DFT results

Q: What does SevenNet-0 (machine-learned potential) give for a (11$\bar{2}$0) slab of ordered Zr$_{0.5}$Ti$_{0.5}$N in P$\bar{6}$m2 (9.1 Å thick layer)?
A: The surface energy γ is 2.03 J m⁻².

Q: What does BLYP give for Li1 Na1 Nb2 O6 in R3?
A: The calculated bandgap energy is 4.08 eV.

Q: What does WC give for a (110) film of FePt (about 8 Å thick, with Co for the outermost Fe)?
A: The electronic density of states near the Fermi level (within about 0.2 eV) is 1.079 states/eV per atom, the spin polarization near the Fermi level is -47.34 % and the maximum atom-resolved spin moment is 2.951 μ_B.

Task: estimate the PBEsol result for Cd2 Mg3 S8 Zn3 in Cmm2.
Answer: m$_e$* 0.19 mₑ

Q: What does PET-OMAD-S (machine-learned potential) give for a neutral S vacancy in Hf2S in P63/mmc (24-atom cell, S-rich)?
A: The defect formation enthalpy ΔH$_f$ is 4.32 eV.

Task: estimate the PBE result for a two-dimensional crystal of Ga4 In4 S3 Se5 (remark: doubtful).
Answer: m$_h$* (harmonic average over directions) 2.892 mₑ

Task: estimate the LDA result for the (110) surface of InTe in Fm-3m (4.4 Å film).
Answer: work function Φ 4.63 eV

Task: estimate the PBE+D3 result for La substituting for Ba in orthorhombic BaCl2 in Pnma (25% La).
Answer: calculated maximum gap around the Fermi energy 4.269 eV and calculated HOMO-LUMO gap 0.000 eV

Q: What does PBE+D3(BJ) give for Cr$_\text{Mo}$ (site 1 of 2) in Mo2 S3 Se5 W2 in P3m1 (1-in-6 replacement) (remark: doubtful)?
A: The substitution energy is 0.77 eV.

Task: estimate the PBEsol result for B1 N1 in P$\bar{6}$m2.
Answer: calculated bandgap energy 4.24 eV
As measured, it has an optical gap of 6.04 eV (deep-UV cryogenic micro-photoluminescence of the exciton).

Task: estimate the MACE-MPA-0 (machine-learned potential) result for neutral O$_\text{i}$ in ordered Cs$_{0.5}$K$_{0.5}$Br in R$\bar{3}$m (28-atom supercell, elemental reference states).
Answer: defect formation enthalpy ΔH$_f$ 0.64 eV

Task: estimate the r2SCAN result for a (100) slab of D022 VAl$_3$ (5.6 Å thick layer).
Answer: total magnetic moment per atom 0.22 Bohr magnetons per atom

Q: What does PBEsol give for the (111) surface of Pt in Fm-3m (20.5 Å film)?
A: The ⟨d$_{NN}$⟩ is 2.763 Å, the separation of the film's two opposite outermost atomic planes is 18.07 Å and the smallest interatomic separation is 2.760 Å.

Q: What does PBE give for Sr$_\text{La}$ in Cr1 Ge3 La1 in P6$_3$/mmc (x_Sr = 25%)?
A: The electronic density of states near the Fermi level (within about 0.4 eV) is 0.300 states/eV per atom, the spin polarization near the Fermi level is -21.42 %, the total spin moment per cell is 5.983 μ_B and the maximum atom-resolved spin moment is 1.683 μ_B.

Task: estimate the r2SCAN result for neutral v$_\text{Cl}$ in cubic antiperovskite Li$_3$OCl (40-atom supercell, elemental reference states).
Answer: defect formation enthalpy ΔH$_f$ 4.83 eV

Q: What does GLLB-SC give for a two-dimensional crystal of Pb1 Se1 in Cmcm (1-layer)?
A: The m$_h$* (harmonic average over directions) is 0.160 mₑ.